formula	space group	system	functional	remark	result	measured
CoPtPdNi5 intermetallic	No. 123	-	PBEsol	-	unit-cell parameter a 3.668 angstrom; c 6.907 angstrom; ρ 11.69 g/cm³; ⟨dNN⟩ 2.470 angstrom; minimum first-shell coordination distance d_min of Ni 2.428 angstrom; maximum first-shell bond length around nickel 2.613 angstrom	-
potassium iridium telluride KIrTe2	No. 164	-	SevenNet-0 (machine-learned potential)	without LO-TO splitting	top zone-centre optical mode 137 1/cm	-
C40 NbSi2	P6222	-1.5% biaxial strain in the (10-10) plane	PET-OMat-S (machine-learned potential)	-	volume per atom 14 A^3/atom	unstrained NbSi2 (P6222): volume = 14.60 Å³/atom (diffraction)
Hf2Co3Ni4 intermetallic	No. 12	-	PBEsol	-	near-Fermi-level density of states (DOS, window half-width ≈ 0.2 eV) 0.923 states/eV per atom; spin polarization near EF -21.30 %; largest on-site spin moment 0.891 Bohr magnetons	-
indium gallium aluminum arsenide InGa2AlAs4	No. 6	-	PBEsol	-	computed lowest direct bandgap 0.197 eV	-
Ni2CoCuIn2 intermetallic	No. 156	(0001) in-plane biaxial strain of +1.5%	r2SCAN	-	near-Fermi-level density of states (DOS, window half-width ≈ 0.2 eV) 0.451 states/eV per atom; spin polarization near EF -10.53 %; largest on-site spin moment 1.496 Bohr magnetons	-
lead tin telluride Pb3SnTe4	No. 12	(001) in-plane biaxial strain of +1%	GFN1-xTB (tight binding)	-	volume per atom 29 A^3/atom	-
Cs6OSe2	No. 164	at 0.5 GPa	WC	-	computed lowest direct bandgap 2.298 eV	-
indium phosphide (InP)	-	-	optB86b-vdW	-	me* 0.04 m₀	electron mass = 0.077 m_e (at Γ)
C8H8N2O2	No. 15	at 1.5 GPa	r2SCAN+D3(BJ)	-	unit-cell parameter a 9.476 angstrom; unit-cell parameter b 10.57 angstrom; c 7.499 angstrom; ρ 1.652 g/cm³; ⟨dNN⟩ 1.116 angstrom; minimum first-shell coordination distance d_min of C 1.080 angstrom	C8H8N2O2 (C2/c): a = 10.186, b = 11.051, c = 7.654 Å (133 K, on the paper's own axes)
TiNi5 intermetallic	No. 65	(001) in-plane biaxial strain of +0.75%	PBEsol	-	near-Fermi-level density of states (DOS, window half-width ≈ 0.2 eV) 1.066 states/eV per atom; E_strain 0.981 meV atom⁻¹; mean biaxial stress (tension positive) 1.880 GPa	-
Y3La3Ta2O14	C2	-	r2SCAN	-	volume per atom 14 A^3/atom	-
Hf2RhCu3 intermetallic	No. 99	-	PET-MAD-S 1.6 (machine-learned potential)	-	bulk modulus B 139 GPa	-
RuPtPdCu intermetallic	No. 216	same cell size and shape as FePtPdCu	r2SCAN+rVV10	-	near-Fermi-level density of states (DOS, window half-width ≈ 0.2 eV) 0.751 states/eV per atom; mean carrier speed at the Fermi energy 2.738 10⁵ m/s; spin polarization near EF -27.53 %; largest on-site spin moment 1.994 Bohr magnetons	-
Rb2HCl	No. 123	-	rVV10	without LO-TO splitting	top zone-centre optical mode 402 1/cm	-
tantalum niobium vanadium nitride TaNbVN3	No. 156	(0001) in-plane biaxial strain of +1%	r2SCAN	-	near-Fermi-level density of states (DOS, window half-width ≈ 0.2 eV) 0.092 states/eV per atom; E_strain 4.732 meV atom⁻¹; mean biaxial stress (tension positive) 7.571 GPa	-